orthorhombic Zn3O2S (space group Imm2), at p = 3 GPa by DFT-PBE → electron band mass 0.13 mₑ
cubic RbTe2O6 (space group Fd-3m), keeping the CsTe2O6 lattice by DFT-PBE → mean NN distance 2.144 Å, average distance from the Rb site to its 6 nearest neighbors 3.233 Å
cubic caesium fluoride (space group Fm-3m), keeping the TlF lattice by DFT (LDA) → hole effective mass (harmonic mean over directions) 1.270 mₑ
monoclinic yttrium orthoniobate (space group P2/c), (010) biaxial strain, ε = -1.5% by DFT-PBE → cell volume per atom 12.3 Å³ per atom; vs expt.: unstrained YNbO4 (C2/c): volume 12.36 Å³/atom (diffraction)
ε-iron monosilicide (space group P213), (111) biaxial strain, ε = -2% by DFT-r2SCAN → strain energy per atom 15.47 meV per atom, direction-averaged in-plane stress σip (positive for tension) -11.87 GPa
trigonal Mg3SSe2 (space group P3m1) by SevenNet-0 (machine-learned potential) → elastic stiffness constant C44 14.19 GPa, Poisson's ratio (Voigt–Reuss–Hill average) 0.339, polycrystalline P-wave velocity 5.009 km/s, shear sound speed (polycrystalline) 2.470 km/s, elastic Debye temperature θD 279.9 K
orthorhombic Mn2NiMgAl4 (space group Pmmm) by DFT-r2SCAN → density of electronic states g(E) within roughly 0.2 eV on either side of the Fermi level 0.414 states/eV per atom, spin polarization near EF -2.19 %, maximum local spin moment 3.170 μ_B
rhombohedral ScZnInO4 (space group R3m) by DFT (LDA) → electron band mass 0.33 mₑ
monoclinic Ti2VPtSi4 (space group Pm), at p = 4 GPa by DFT-PBEsol → cell volume per atom 13.9 Å³ per atom
Ba2SnTiO6 (space group P4/mmm), +3% uniaxial strain along [100], other dimensions held by r²SCAN+rVV10 → theoretical energy gap 1.86 eV
monoclinic cobalt(II) tantalate (space group C2/m), (001) biaxial strain, ε = -2.4% by DFT-PBEsol → lattice parameter a 9.562 Å, cell parameter along the b axis 3.663 Å, c-axis length 6.596 Å, mass density 8.139 g/cm3, mean NN distance 1.873 Å, smallest first-neighbour distance of tantalum 1.826 Å
L11 PtCu, (0001) biaxial strain, ε = +2% by EAM (force field) → cell volume per atom 13.1 Å³ per atom
tetragonal Cu7MnAs4 (space group P-42m), at p = 1 GPa by SevenNet-l3i5 (machine-learned potential) → cell volume per atom 16.2 Å³ per atom
tetragonal In2AlP2Sb (space group I-4m2), (001) biaxial strain, ε = +1.5% by DFT-PBE → softest optical mode frequency at q = 0 (negative if unstable) 43.35 1/cm
AlCl3, sheet by PBE0@PBE → theoretical smallest valence-to-conduction band gap at the same k-point 7.899 eV
GeSiO4 (space group Cc) by DFT-HSE06 → theoretical energy gap 5.91 eV
monoclinic GaSc2AlB2N6 (space group Cm), -2% [100] uniaxial strain by DFT-PBE → lattice parameter a 10.39 Å, cell parameter along the b axis 2.983 Å, c-axis length 8.171 Å, mass density 3.884 g/cm3, mean NN distance 1.730 Å, smallest first-neighbour distance of scandium 2.034 Å
rhombohedral HfZr3C3N (space group R3m), (11-20) biaxial strain, ε = -0.8% by DFT-PBEsol → density of electronic states g(E) within roughly 0.2 eV on either side of the Fermi level 0.156 states/eV per atom, strain energy per atom 2.850 meV per atom, direction-averaged in-plane stress σip (positive for tension) -4.497 GPa
rhombohedral lithium scandium tetrafluoride (space group R-3m), at p = 1.5 GPa by DFT (LDA) → theoretical energy gap 5.97 eV
TaSnS2Se2 (space group C2/m) by DFT (LDA) → density of electronic states g(E) within roughly 0.2 eV on either side of the Fermi level 0.344 states/eV per atom
hexagonal GeTiO4 (space group P-6m2), keeping the GeSiO4 lattice by DFT-PBEsol → average distance from the Ti site to its 4 nearest neighbors 1.694 Å
Ga2AlBP4 (space group Pm) by DFT-PBEsol → cell volume per atom 17.8 Å³ per atom
monoclinic Al5BP6 (space group Cm) by DFT (LDA) → theoretical smallest valence-to-conduction band gap at the same k-point 1.399 eV
rhombohedral MoTeSe (space group R3m), (0001) biaxial strain, ε = +2% by PBE+D3(BJ) → strain perpendicular to the (0001) plane -1.303 %